HSE06 gives Na<sub>2</sub>ZrTeO<sub>6</sub> (R-3) an enthalpy of formation of -2.15 eV per atom. PBEsol gives BaSr<sub>2</sub>Mg<sub>3</sub>O<sub>6</sub> (C2) a volume of 15.7 Å^3/atom. PET-OMAD-S+D3(BJ) (machine-learned potential) gives C<sub>11</sub>H<sub>20</sub>N<sub>2</sub>O<sub>3</sub> (P1) (external pressure of 4 GPa) a volume of 6.7 Å^3/atom. As measured, C11H20N2O3 (P1) at ambient pressure has a volume of 8.64 Å³/atom (298 K, diffraction). LAK predicts that Ga6N2P3As (P3m1) has a near-Fermi-level density of states (DOS, window half-width ≈ 0.4 eV) of 0.039 states/eV per atom. MS-PBEl gives ordered LaP<sub>0.2</sub>As<sub>0.8</sub> (Immm) (remark: doubtful: it includes the strain energy of another functional's geometry) an enthalpy of formation of -1.64 eV per atom. PET-OMat-S (machine-learned potential) predicts that CoNi<sub>7</sub>Si<sub>2</sub>Ge<sub>2</sub> (Pm) (external pressure of 10 GPa) has a volume of 10.9 Å^3/atom. PET-OMat-S (machine-learned potential) gives CdCu7O8 (P3m1) (-1.5% biaxial strain in the (0001) plane, other dimensions held) a ΔE vs. the undeformed cell of 4.472 meV per atom and an avg. in-plane stress (+ = tension) of -4.056 GPa. LDA (VWN) gives VSn<sub>2</sub>S<sub>6</sub> (C2/m) a near-Fermi-level density of states (DOS, window half-width ≈ 0.2 eV) of 0.484 states/eV per atom, a DOS spin polarization near E<sub>F</sub> of 74.83 % and a largest on-site spin moment of 0.881 μB. r²SCAN gives Ta2CoIrGe2 (Pmc21) (+1.2% biaxial strain in the (100) plane) a lattice parameter a of 3.739 Å, a cell parameter along the b axis of 7.364 Å, a unit-cell edge length c of 6.458 Å, a crystallographic density D<sub>x</sub> of 14.16 g cm⁻³, a mean nearest-neighbour distance of 2.477 Å and a distance from tantalum to the closest atom in its first coordination shell of 2.648 Å. HSE06+D3 predicts that C<sub>6</sub>H<sub>8</sub>O<sub>4</sub> (P1) has a theoretical VBM–CBM gap of 4.75 eV. MACE-MPA-0 (machine-learned potential) gives Pt<sub>3</sub>Ag<sub>7</sub> (Amm2) a frequency of the lowest Γ-point optical mode (negative values denote imaginary frequencies) of 60.33 cm⁻¹. r2SCAN+D3(BJ) predicts that C<sub>4</sub>H<sub>4</sub>O<sub>2</sub> (P2<sub>1</sub>) (external pressure of 2 GPa) has a volume of 8.6 Å^3/atom. Experimentally, C4H4O2 (P21) at ambient pressure has a volume of 10.63 Å³/atom (190 K, diffraction). r²SCAN predicts that Ru2SiGe (Fm-3m) has a crystallographic density D<sub>x</sub> of 9.651 g cm⁻³ and a mean nearest-neighbour distance of 2.567 Å. PBEsol gives PbZn<sub>2</sub>SnS<sub>4</sub> (Pmmm) (cell parameters taken from PbCd<sub>2</sub>SnS<sub>4</sub>) a near-Fermi-level density of states (DOS, window half-width ≈ 0.2 eV) of 0.211 states/eV per atom. PBEsol gives Ta<sub>2</sub>NbW<sub>2</sub>V<sub>4</sub> (C2/m) a volume of 15.1 Å^3/atom. PBEsol predicts that Hf4MnCu (P4/mmm) (+1% uniaxial strain along [100]) has a DOS spin polarization near E<sub>F</sub> of -19.99 %, a ΔE vs. the undeformed cell of 0.816 meV per atom and a uniaxial stress (tension positive) of 1.571 GPa.